Relaxed structures from a DFT study of Mn on Pb's site in PbS (Fm-3m)

They can include metastable forms and reference structures, such as a clean host or a free molecule. Learned potentials proposed many of the starting structures, and made any amorphous part.

A periodic cell (1 Mn, 26 Pb and 27 S atoms, net moment 5 μB), relaxed in DD-RSH-CAM:
54
Lattice="8.9129 0 -8.9129 0 8.9129 -8.9129 8.9129 8.9129 0" pbc="T T T"
Pb 11.903 11.868 -17.778
S 8.888 8.907 -15.095
S 11.834 11.871 -14.91
S 14.809 14.852 -14.926
Pb 6.019 8.923 -14.838
Pb 8.971 11.868 -14.845
Pb 11.944 14.866 -14.804
S 8.857 5.943 -11.943
S 5.901 8.902 -11.929
Pb 8.939 8.922 -11.883
S 11.832 8.903 -11.926
S 8.857 11.853 -11.948
S 14.797 11.864 -11.948
S 11.817 14.852 -11.934
Pb 8.968 2.943 -11.787
Pb 6.003 5.95 -11.831
Pb 11.936 5.957 -11.829
Pb 2.998 8.923 -11.817
Pb 6.002 11.892 -11.831
Pb 11.934 11.887 -11.829
Pb 8.967 14.899 -11.79
S 8.861 2.597 -8.972
S 5.889 5.945 -8.973
S 11.8 5.958 -8.958
S 8.864 8.921 -8.969
S 5.884 11.852 -8.972
S 11.802 11.855 -8.956
S 8.86 15.213 -8.972
Pb 6.048 2.941 -8.868
Pb 2.998 5.977 -8.863
Pb 8.977 6.016 -8.858
S 2.734 8.907 -8.941
Pb 5.95 8.922 -8.899
Pb 11.995 8.922 -8.868
S 14.931 8.904 -8.943
Pb 8.982 11.857 -8.852
Pb 6.045 14.9 -8.869
Mn 0.092 8.91 -8.826
S 5.896 2.951 -6.012
S 2.919 5.938 -5.999
S 8.871 5.956 -6.03
S 5.904 8.902 -5.997
S 11.845 8.905 -5.986
S 8.874 11.857 -6.029
Pb 3.031 2.981 -5.891
Pb 0.06 5.978 -5.924
Pb 6.005 5.957 -5.9
Pb 3.012 8.921 -5.91
Pb 6.006 11.887 -5.902
Pb 8.969 8.923 -5.844
S 2.904 2.951 -3.021
S 5.884 5.939 -3.034
Pb 5.998 8.922 -2.925
S 8.885 8.904 -2.904

A periodic cell (1 Mn, 26 Pb and 27 S atoms, charge +3), relaxed in DD-RSH-CAM:
54
Lattice="8.9129 0 -8.9129 0 8.9129 -8.9129 8.9129 8.9129 0" pbc="T T T"
Pb 5.976 8.911 -14.858
Pb 11.838 8.9 -14.868
S 11.882 11.831 -14.858
Pb 14.85 11.909 -14.855
Pb 11.913 14.806 -14.861
S 14.864 14.892 -14.898
Pb 8.932 5.978 -14.833
S 8.875 8.903 -14.808
Pb 8.915 11.823 -14.85
Pb 8.925 8.909 -11.979
S 8.895 5.963 -11.905
Pb 2.979 8.91 -11.88
S 5.963 8.895 -11.896
S 11.93 8.897 -11.921
S 8.912 11.843 -11.907
S 14.858 11.828 -11.911
Pb 5.958 11.918 -11.863
Pb 11.918 11.906 -11.883
Pb 8.944 14.878 -11.867
S 11.859 14.885 -11.898
Pb 5.97 5.903 -11.849
S 8.906 2.293 -8.975
S 2.526 8.894 -8.971
S 15.227 8.902 -8.959
S 8.912 15.507 -8.963
Pb 6.011 2.923 -8.911
Pb 2.956 5.987 -8.918
S 5.951 5.992 -8.949
S 11.86 5.991 -8.928
Pb 8.957 6.05 -8.883
Pb 5.982 8.916 -8.9
Pb 11.951 8.909 -8.901
Pb 2.935 11.815 -8.927
S 5.964 11.811 -8.942
Pb 8.941 11.782 -8.892
S 11.87 11.815 -8.911
Pb 6.033 14.909 -8.899
S 8.903 8.914 -8.824
S 5.96 2.913 -5.974
Pb 2.989 2.994 -5.955
S 2.96 5.98 -5.965
S 8.912 5.989 -5.985
S 5.923 8.898 -5.96
S 11.865 8.904 -5.984
S 8.92 11.83 -5.981
Pb 5.942 5.898 -5.933
Pb 8.929 8.903 -5.921
Pb 0.027 2.936 -2.961
S 2.96 2.917 -2.967
Pb 3.01 5.907 -2.96
S 5.924 5.973 -3.007
Pb 5.955 8.916 -2.963
S 8.929 8.907 -2.719
Mn 8.933 8.903 -0.27

A periodic cell (1 Mn, 26 Pb and 27 S atoms, charge +3, net moment 4 μB), relaxed in DD-RSH-CAM:
54
Lattice="8.9129 0 -8.9129 0 8.9129 -8.9129 8.9129 8.9129 0" pbc="T T T"
Pb 8.931 5.983 -14.873
Pb 5.978 8.903 -14.879
S 8.896 8.905 -14.928
Pb 8.915 11.822 -14.892
S 11.88 11.892 -14.868
S 14.846 14.831 -14.878
Pb 11.898 14.859 -14.862
Pb 8.912 8.905 -11.967
S 8.905 5.927 -11.89
Pb 5.988 5.952 -11.853
S 5.973 8.904 -11.891
S 11.925 8.907 -11.919
Pb 5.975 11.87 -11.866
S 8.91 11.884 -11.888
Pb 11.898 11.861 -11.887
S 14.854 11.886 -11.905
S 11.881 14.828 -11.904
Pb 11.879 17.817 -11.873
Pb 8.951 14.89 -11.832
S 8.909 2.637 -8.931
Pb 6.003 2.916 -8.905
S 5.95 5.926 -8.939
S 11.852 5.928 -8.927
Pb 2.958 5.979 -8.911
Pb 8.944 6.018 -8.896
S 2.806 8.902 -8.942
Pb 5.919 8.907 -8.921
S 8.91 8.907 -8.883
Pb 11.945 8.904 -8.907
S 15.007 8.908 -8.918
Pb 2.936 11.828 -8.929
Pb 8.931 11.794 -8.907
S 5.956 11.874 -8.935
S 11.859 11.873 -8.923
Pb 6.023 14.905 -8.89
S 8.909 15.173 -8.929
S 5.935 2.972 -5.959
S 2.964 5.917 -5.962
S 8.91 5.929 -5.979
Pb 2.944 8.897 -5.975
S 11.876 8.911 -5.969
S 8.913 11.88 -5.975
Pb 11.883 11.863 -5.964
Pb 5.961 5.949 -5.933
S 5.923 8.907 -5.944
Pb 8.931 8.902 -5.932
Pb 5.947 11.864 -5.949
S 2.973 2.974 -2.988
S 5.935 5.91 -2.997
Pb 3 5.955 -2.957
Pb 5.964 8.909 -2.954
Pb 0.023 2.927 -2.937
S 8.941 8.911 -2.811
Mn 8.942 8.906 -0.144

A periodic cell (1 Mn, 26 Pb and 27 S atoms, charge -1), relaxed in DD-RSH-CAM:
54
Lattice="8.9129 0 -8.9129 0 8.9129 -8.9129 8.9129 8.9129 0" pbc="T T T"
Pb 11.912 11.874 -17.782
Mn 9.366 8.945 -17.377
S 8.856 8.903 -15.079
Pb 5.982 8.913 -14.878
S 11.85 11.885 -14.896
S 14.814 14.857 -14.923
Pb 8.968 11.875 -14.837
Pb 11.926 14.865 -14.822
S 8.854 11.835 -11.957
S 8.853 5.923 -11.947
Pb 2.958 8.914 -11.85
S 5.886 8.914 -11.942
Pb 8.942 8.915 -11.891
S 11.86 8.915 -11.942
S 14.803 11.867 -11.943
S 11.821 14.858 -11.931
Pb 8.961 2.917 -11.764
Pb 6.003 5.949 -11.832
Pb 11.933 5.946 -11.825
Pb 5.994 11.878 -11.839
Pb 11.926 11.889 -11.833
Pb 8.968 14.923 -11.758
S 5.886 5.926 -8.975
S 11.823 5.941 -8.952
S 2.758 8.906 -8.972
S 8.789 8.908 -9.043
S 5.874 11.832 -8.977
S 8.889 2.378 -8.94
Pb 6.071 2.917 -8.876
Pb 2.971 5.973 -8.858
Pb 8.955 5.98 -8.88
Pb 5.944 8.916 -8.895
Pb 11.921 8.916 -8.875
S 14.712 8.887 -8.943
Pb 8.932 11.876 -8.901
S 11.795 11.875 -8.947
Pb 6.071 14.922 -8.867
S 8.904 15.504 -8.927
S 5.909 2.973 -6.012
S 2.93 5.943 -5.991
S 8.88 5.937 -6.011
S 5.889 8.915 -5.97
S 11.85 8.915 -5.983
S 8.885 11.878 -6.035
Pb 3.004 2.973 -5.917
Pb 6.01 5.946 -5.901
Pb 0.064 5.971 -5.95
Pb 3.037 8.91 -5.886
Pb 8.961 8.918 -5.911
Pb 6.004 11.891 -5.91
S 8.886 8.886 -3.118
S 2.907 2.973 -3.01
S 5.888 5.957 -3.029
Pb 6.028 8.907 -2.895

A periodic cell (1 Mn, 26 Pb and 27 S atoms, charge +5), relaxed in DD-RSH-CAM:
54
Lattice="8.9129 0 -8.9129 0 8.9129 -8.9129 8.9129 8.9129 0" pbc="T T T"
Pb 14.882 14.889 -17.814
S 8.826 8.912 -15.115
S 11.873 11.883 -14.884
Pb 14.839 11.891 -14.851
Pb 17.809 14.889 -14.885
S 14.828 14.866 -14.834
S 11.962 8.914 -11.959
Pb 5.962 5.937 -11.871
S 8.935 5.949 -11.877
S 5.954 8.915 -11.855
Pb 8.946 8.914 -11.89
Pb 5.959 11.893 -11.875
S 8.946 11.872 -11.872
Pb 11.895 11.9 -11.903
S 14.897 11.887 -11.875
S 11.929 14.866 -11.938
S 9.051 8.913 -9.053
S 3.088 8.912 -8.958
Pb 8.94 11.748 -8.956
S 8.861 2.241 -8.856
S 5.929 5.943 -8.895
Pb 2.985 6.017 -8.923
S 11.876 5.956 -8.947
Pb 8.948 6.079 -8.947
Pb 5.868 8.916 -8.942
Pb 11.89 8.914 -8.948
Pb 2.979 11.8 -8.927
S 5.94 11.889 -8.894
S 11.881 11.877 -8.936
Pb 14.874 11.852 -8.904
S 8.857 15.585 -8.86
S 15.112 8.915 -8.825
Mn 8.519 0 -8.52
Pb 8.894 2.936 -5.978
S 2.96 5.941 -5.984
Pb 11.868 5.931 -5.962
Pb 2.996 8.91 -5.994
S 11.859 8.911 -5.954
Pb 11.865 11.889 -5.967
S 5.919 2.962 -5.918
Pb 5.93 5.934 -5.936
S 8.89 5.937 -5.936
Pb 8.936 8.909 -5.868
Pb 14.798 8.913 -5.891
S 8.891 11.886 -5.926
S 5.848 8.913 -5.845
S 8.957 8.913 -3.085
S 3.026 2.96 -3.014
Pb 2.988 5.926 -2.984
S 5.973 5.944 -2.963
Pb 8.923 6.026 -2.987
Pb 5.99 8.916 -3
Pb 11.871 8.913 -2.961
Pb 8.918 11.809 -2.992

A periodic cell (1 Mn, 26 Pb and 27 S atoms, charge +5, net moment 4 μB), relaxed in DD-RSH-CAM:
54
Lattice="8.9129 0 -8.9129 0 8.9129 -8.9129 8.9129 8.9129 0" pbc="T T T"
S 8.841 8.917 -15.007
S 11.895 11.869 -14.857
Pb 14.851 11.888 -14.86
S 14.886 14.852 -14.882
S 11.966 8.91 -11.96
Pb 5.958 5.934 -11.882
Pb 2.948 8.914 -11.858
Pb 8.909 8.907 -11.895
Pb 5.949 11.895 -11.868
S 8.953 11.865 -11.877
Pb 11.895 11.882 -11.888
S 14.909 11.871 -11.916
S 11.893 14.895 -11.918
S 8.884 5.945 -11.842
S 5.93 8.909 -11.827
S 11.879 5.958 -8.951
S 2.99 8.91 -8.966
S 9 8.911 -8.994
S 8.884 2.637 -8.882
Pb 5.975 2.957 -8.923
S 5.949 5.952 -8.927
Pb 8.932 6.032 -8.932
Pb 5.888 8.908 -8.921
Pb 11.898 8.915 -8.908
S 15.006 8.911 -8.856
Pb 8.928 11.795 -8.939
S 5.939 11.904 -8.917
S 11.843 11.889 -8.892
Pb 5.979 14.875 -8.912
Pb 11.85 14.893 -8.928
S 8.889 15.188 -8.89
Mn 17.647 8.912 -8.744
Pb 8.908 2.949 -5.986
S 5.965 2.972 -5.966
S 3.009 5.949 -5.996
S 8.931 5.932 -5.951
Pb 2.95 8.914 -5.987
Pb 14.867 8.914 -5.968
Pb 11.874 11.891 -5.96
Pb 8.915 14.871 -5.982
Pb 5.943 5.938 -5.939
Pb 11.866 5.93 -5.949
Pb 8.917 8.919 -5.891
S 11.81 8.918 -5.924
S 8.928 11.873 -5.948
S 5.815 8.919 -5.822
S 3.02 2.932 -2.995
Pb 2.973 5.942 -2.99
S 5.926 5.962 -2.971
Pb 8.936 5.98 -2.957
Pb 5.981 8.915 -2.952
S 8.966 8.915 -2.978
Pb 0.017 2.936 -2.94
Pb 2.946 2.933 -0.034

A periodic cell (1 Mn, 26 Pb and 27 S atoms, charge +3, net moment 2 μB), relaxed in DD-RSH-CAM:
54
Lattice="8.9129 0 -8.9129 0 8.9129 -8.9129 8.9129 8.9129 0" pbc="T T T"
S 8.866 8.921 -15.01
S 11.926 11.874 -14.877
S 14.873 14.863 -14.875
Pb 14.846 11.875 -14.846
Pb 5.969 5.948 -11.889
S 8.866 5.956 -11.871
Pb 2.961 8.911 -11.856
S 5.992 8.906 -11.93
Pb 8.909 8.911 -11.906
S 11.935 8.903 -11.887
Pb 5.957 11.891 -11.882
S 8.916 11.86 -11.864
Pb 11.883 11.878 -11.897
S 14.864 11.874 -11.88
Pb 8.931 14.901 -11.852
S 11.827 14.875 -11.872
Pb 14.889 8.912 -11.834
Mn 8.911 0 -8.911
S 8.89 2.657 -8.893
Pb 5.982 2.948 -8.925
S 5.97 5.93 -8.929
S 11.896 5.949 -8.942
Pb 8.923 6.003 -8.901
S 2.813 8.919 -8.908
Pb 5.901 8.914 -8.913
S 8.922 8.912 -8.924
Pb 11.931 8.912 -8.915
S 15.025 8.905 -8.931
Pb 8.915 11.827 -8.935
S 5.928 11.884 -8.901
S 11.85 11.897 -8.905
Pb 5.998 14.886 -8.89
Pb 11.852 14.88 -8.909
S 8.931 15.166 -8.937
Pb 8.904 2.926 -5.984
S 5.996 2.956 -5.97
S 2.983 5.95 -5.97
S 8.927 5.96 -5.975
Pb 2.948 8.917 -6.001
Pb 14.877 8.918 -5.982
S 8.953 11.869 -5.96
Pb 8.912 14.885 -5.978
Pb 5.948 5.947 -5.932
Pb 11.871 5.935 -5.945
S 5.884 8.921 -5.944
Pb 8.921 8.918 -5.925
S 11.824 8.919 -5.899
Pb 11.866 11.879 -5.946
S 2.972 2.956 -2.967
Pb 2.986 5.954 -2.989
S 5.891 5.952 -2.955
Pb 0.008 2.941 -2.938
S 8.962 8.905 -2.836
Pb 2.924 2.943 -0.033

A periodic cell (1 Mn, 26 Pb and 27 S atoms, charge -1, net moment 6 μB), relaxed in DD-RSH-CAM:
54
Lattice="8.9129 0 -8.9129 0 8.9129 -8.9129 8.9129 8.9129 0" pbc="T T T"
Pb 11.898 11.861 -17.787
S 8.902 8.917 -15.1
S 11.835 11.873 -14.909
S 14.819 14.866 -14.918
Pb 6.018 8.915 -14.844
Pb 8.96 11.862 -14.849
Pb 11.941 14.861 -14.807
S 8.866 5.956 -11.94
S 5.913 8.913 -11.916
Pb 8.937 8.916 -11.875
S 11.837 8.912 -11.91
S 8.868 11.844 -11.942
S 14.805 11.863 -11.938
S 11.826 14.866 -11.925
Pb 8.962 2.949 -11.795
Pb 5.998 5.935 -11.835
Pb 11.925 5.953 -11.834
Pb 2.989 8.916 -11.818
Pb 5.999 11.892 -11.835
Pb 11.923 11.88 -11.838
Pb 8.965 14.882 -11.798
S 8.863 2.633 -8.969
S 5.892 5.958 -8.965
S 11.805 5.972 -8.955
S 8.877 8.913 -8.956
S 5.89 11.842 -8.963
S 11.804 11.861 -8.955
S 8.856 15.181 -8.976
Pb 6.039 2.951 -8.872
Pb 2.988 5.975 -8.87
Pb 8.97 5.974 -8.864
Mn 0.061 8.91 -8.857
S 2.729 8.917 -8.93
Pb 5.96 8.915 -8.899
Pb 11.995 8.919 -8.871
S 14.968 8.9 -8.949
Pb 8.972 11.87 -8.862
Pb 6.037 14.88 -8.869
S 5.907 2.956 -6.004
S 2.923 5.949 -5.996
S 8.877 5.971 -6.026
S 5.922 8.912 -5.995
S 11.848 8.909 -5.984
S 8.876 11.863 -6.028
Pb 3.025 2.97 -5.896
Pb 0.051 5.973 -5.932
Pb 6 5.952 -5.909
Pb 2.997 8.918 -5.926
Pb 5.996 11.881 -5.911
Pb 8.965 8.919 -5.845
S 2.915 2.958 -3.011
S 5.889 5.96 -3.028
Pb 5.99 8.914 -2.936
S 8.883 8.9 -2.872

A periodic cell (1 Mn, 26 Pb and 27 S atoms, charge +5, net moment 2 μB), relaxed in DD-RSH-CAM:
54
Lattice="8.9129 0 -8.9129 0 8.9129 -8.9129 8.9129 8.9129 0" pbc="T T T"
Pb 14.886 14.889 -17.808
S 8.897 8.929 -15.088
Pb 11.856 8.923 -14.884
S 14.865 14.852 -14.877
Pb 14.929 17.821 -14.929
S 11.917 11.891 -14.805
Pb 14.841 11.869 -14.841
Pb 5.939 5.951 -11.878
Pb 11.875 5.954 -11.87
Pb 8.884 8.905 -11.878
S 11.915 8.906 -11.946
Pb 5.939 11.872 -11.877
S 8.933 11.903 -11.925
Pb 11.885 11.864 -11.902
S 14.865 11.916 -11.909
S 11.882 14.844 -11.918
Pb 8.944 14.874 -11.856
S 8.876 5.931 -11.828
S 5.953 8.893 -11.818
Pb 17.809 11.851 -11.839
S 8.908 2.768 -8.954
S 6.007 5.927 -8.955
S 11.93 5.927 -8.968
S 2.822 8.923 -8.968
Pb 8.921 5.968 -8.902
Pb 5.893 8.903 -8.944
S 8.929 8.921 -8.934
Pb 11.871 8.928 -8.889
S 15.061 8.897 -8.86
Mn 17.814 8.916 -8.919
Pb 8.9 11.834 -8.921
Pb 14.892 11.844 -8.917
S 5.928 11.894 -8.929
Pb 11.833 14.887 -8.902
S 8.933 15.076 -8.899
S 11.812 11.886 -8.84
Pb 8.881 2.941 -5.966
S 6.006 2.991 -5.993
S 2.977 5.918 -5.983
S 11.867 8.923 -5.994
S 8.982 11.906 -6.023
Pb 11.879 11.872 -5.967
Pb 8.935 14.892 -6.008
S 8.885 5.935 -5.906
Pb 5.946 5.96 -5.948
Pb 11.881 5.96 -5.944
S 5.9 8.909 -5.858
Pb 8.935 8.926 -5.891
S 5.937 5.936 -2.992
Pb 5.971 8.898 -2.952
Pb 2.923 0.004 -2.927
S 2.941 2.978 -2.904
S 8.937 8.907 -2.796
Pb 2.954 2.942 -0.038

A periodic cell (1 Mn, 26 Pb and 27 S atoms, charge +5, net moment 4 μB), relaxed in DD-RSH-CAM:
54
Lattice="8.9129 0 -8.9129 0 8.9129 -8.9129 8.9129 8.9129 0" pbc="T T T"
Pb 14.885 14.888 -17.817
S 8.896 8.933 -15.052
S 14.852 14.872 -14.867
S 11.897 11.853 -14.821
Pb 14.84 11.882 -14.842
S 11.975 8.91 -11.994
Pb 5.948 5.934 -11.879
Pb 11.883 5.943 -11.883
Pb 8.893 8.911 -11.876
Pb 5.947 11.884 -11.866
S 8.922 11.892 -11.91
Pb 11.894 11.887 -11.907
S 14.865 11.885 -11.91
Pb 8.933 14.881 -11.858
S 11.893 14.876 -11.92
Pb 8.909 2.935 -11.835
S 8.866 5.938 -11.817
S 5.935 8.892 -11.828
Pb 11.849 17.823 -11.849
S 6.004 5.936 -8.967
S 11.919 5.934 -8.962
S 2.844 8.919 -8.968
S 8.905 2.755 -8.923
Pb 8.913 5.964 -8.915
Pb 5.923 8.912 -8.941
S 8.936 8.923 -8.938
Pb 11.881 8.918 -8.89
S 15.029 8.904 -8.871
Mn 17.806 8.911 -8.906
Pb 8.908 11.846 -8.916
Pb 14.895 11.848 -8.921
S 5.94 11.895 -8.932
Pb 11.828 14.887 -8.906
S 8.92 15.089 -8.903
S 11.816 11.886 -8.834
Pb 8.896 2.939 -5.967
S 5.99 2.963 -5.986
S 2.975 5.945 -5.973
Pb 2.923 8.912 -5.989
S 11.868 8.929 -5.969
Pb 14.906 8.916 -6.001
S 8.984 11.89 -6.02
Pb 11.876 11.889 -5.965
Pb 8.926 14.892 -6.006
Pb 5.944 5.939 -5.942
S 8.896 5.933 -5.911
Pb 11.875 5.949 -5.947
Pb 8.925 8.909 -5.933
S 5.849 8.911 -5.817
S 5.933 5.972 -2.983
S 2.961 2.95 -2.929
Pb 5.995 8.908 -2.937
S 8.946 8.904 -2.824
Pb 2.95 2.942 -0.03

A periodic cell (27 Pb and 27 S atoms), relaxed in DD-RSH-CAM:
54
Lattice="8.9129 0 -8.9129 0 8.9129 -8.9129 8.9129 8.9129 0" pbc="T T T"
Pb 8.94 8.917 -17.8
Pb 11.92 11.891 -17.792
S 8.869 8.906 -14.894
S 11.844 11.883 -14.892
S 14.807 14.849 -14.906
Pb 5.968 8.918 -14.828
Pb 11.916 8.919 -14.824
Pb 8.948 11.89 -14.82
Pb 14.896 11.887 -14.813
Pb 11.921 14.866 -14.819
S 8.872 5.926 -11.925
Pb 3 8.918 -11.859
S 5.906 8.907 -11.917
S 11.849 8.907 -11.913
S 8.874 11.87 -11.925
S 14.805 11.869 -11.931
S 11.83 14.849 -11.93
Pb 8.946 2.975 -11.848
Pb 5.985 5.94 -11.842
Pb 8.948 8.919 -11.845
Pb 5.984 11.894 -11.843
Pb 11.927 11.888 -11.845
Pb 8.946 14.861 -11.847
S 8.867 2.964 -8.957
S 5.899 5.926 -8.95
S 11.846 5.937 -8.952
S 2.93 8.906 -8.954
S 11.845 11.873 -8.951
S 8.867 14.844 -8.957
Pb 5.979 2.975 -8.881
Pb 3.007 5.944 -8.877
Pb 8.954 5.953 -8.873
Pb 5.982 8.919 -8.88
S 8.88 8.906 -8.944
Pb 11.915 8.917 -8.875
S 14.808 8.896 -8.95
S 5.899 11.87 -8.949
Pb 8.951 11.883 -8.875
Pb 5.98 14.861 -8.881
S 5.896 2.964 -5.992
S 2.93 5.93 -5.981
S 8.871 5.937 -5.978
S 5.91 8.907 -5.974
S 11.848 8.906 -5.975
S 8.873 11.873 -5.979
Pb 3.008 2.968 -5.907
Pb 0.037 5.945 -5.907
Pb 5.986 5.947 -5.897
Pb 8.952 8.917 -5.912
S 2.919 2.964 -3.014
S 5.892 5.941 -3.018
S 8.873 8.897 -3.016
Pb 3.017 5.947 -2.928
Pb 5.973 8.915 -2.942

A periodic cell (1 Mn, 26 Pb and 27 S atoms, net moment 5 μB), relaxed in HSE06:
54
Lattice="8.9129 0 -8.9129 0 8.9129 -8.9129 8.9129 8.9129 0" pbc="T T T"
Pb 11.898 11.859 -17.767
S 8.885 8.908 -15.099
S 11.832 11.872 -14.91
S 14.816 14.85 -14.924
Pb 6.016 8.92 -14.848
Pb 8.98 11.862 -14.848
Pb 11.947 14.869 -14.802
S 8.854 5.945 -11.943
S 5.898 8.903 -11.927
Pb 8.944 8.923 -11.879
S 11.834 8.902 -11.919
S 8.854 11.852 -11.947
S 14.794 11.858 -11.945
S 11.82 14.851 -11.926
Pb 8.97 2.937 -11.782
Pb 6.004 5.949 -11.834
Pb 11.931 5.959 -11.834
Pb 2.986 8.921 -11.82
Pb 6.006 11.892 -11.833
Pb 11.929 11.887 -11.839
Pb 8.971 14.906 -11.787
S 8.858 2.579 -8.973
S 5.887 5.945 -8.978
S 11.803 5.955 -8.966
S 8.864 8.921 -8.968
S 14.935 8.905 -8.956
S 5.883 11.851 -8.978
S 11.803 11.857 -8.965
S 8.857 15.229 -8.974
Pb 6.054 2.938 -8.864
Pb 2.992 5.988 -8.858
Pb 8.976 6.014 -8.857
S 2.732 8.908 -8.948
Pb 5.954 8.922 -8.89
Pb 11.992 8.921 -8.858
Pb 8.98 11.86 -8.854
Pb 6.049 14.905 -8.862
Mn 0.103 8.91 -8.818
S 5.906 2.951 -6.011
S 2.918 5.938 -5.998
S 8.866 5.954 -6.029
S 5.911 8.903 -5.996
S 11.837 8.905 -5.991
S 8.867 11.857 -6.029
Pb 3.034 2.975 -5.889
Pb 0.063 5.986 -5.929
Pb 6.003 5.96 -5.904
Pb 3.01 8.925 -5.917
Pb 5.997 11.887 -5.905
Pb 8.975 8.921 -5.845
S 2.909 2.952 -3.011
S 5.883 5.943 -3.031
Pb 6.006 8.921 -2.924
S 8.876 8.904 -2.901

A periodic cell (1 Mn, 26 Pb and 27 S atoms, net moment 5 μB), relaxed in DD-RSH-CAM:
54
Lattice="8.9129 0 -8.9129 0 8.9129 -8.9129 8.9129 8.9129 0" pbc="T T T"
Pb 11.904 11.867 -17.767
S 8.885 8.908 -15.101
S 11.834 11.873 -14.909
S 14.808 14.848 -14.925
Pb 6.02 8.922 -14.834
Pb 8.98 11.868 -14.843
Pb 11.948 14.868 -14.801
S 8.851 11.854 -11.951
S 14.791 11.865 -11.95
S 8.85 5.941 -11.947
S 5.903 8.901 -11.922
Pb 8.941 8.922 -11.877
S 11.829 8.901 -11.921
S 11.819 14.848 -11.934
Pb 8.971 2.949 -11.786
Pb 6.002 5.949 -11.834
Pb 11.938 5.958 -11.83
Pb 3 8.922 -11.815
Pb 6.004 11.892 -11.833
Pb 11.936 11.888 -11.833
Pb 8.972 14.893 -11.79
S 8.859 2.642 -8.973
S 5.884 5.943 -8.981
S 11.803 5.954 -8.967
S 8.876 8.92 -8.956
S 14.968 8.903 -8.95
S 5.881 11.852 -8.98
S 11.803 11.857 -8.965
S 8.858 15.171 -8.974
Pb 6.05 2.95 -8.864
Pb 2.999 5.981 -8.856
Pb 8.979 6.003 -8.855
Mn 0.045 8.911 -8.875
S 2.729 8.908 -8.948
Pb 5.957 8.922 -8.893
Pb 11.992 8.922 -8.858
Pb 8.983 11.871 -8.851
Pb 6.046 14.892 -8.862
S 5.896 2.953 -6.011
S 2.919 5.935 -5.998
S 8.863 5.952 -6.029
S 5.909 8.901 -6.001
S 11.839 8.904 -5.99
S 8.865 11.859 -6.028
Pb 3.035 2.977 -5.888
Pb 0.066 5.98 -5.923
Pb 6.005 5.958 -5.897
Pb 3.012 8.924 -5.913
Pb 6.003 11.887 -5.899
Pb 8.976 8.922 -5.846
S 2.907 2.953 -3.021
S 5.879 5.937 -3.036
Pb 6 8.923 -2.928
S 8.881 8.903 -2.869
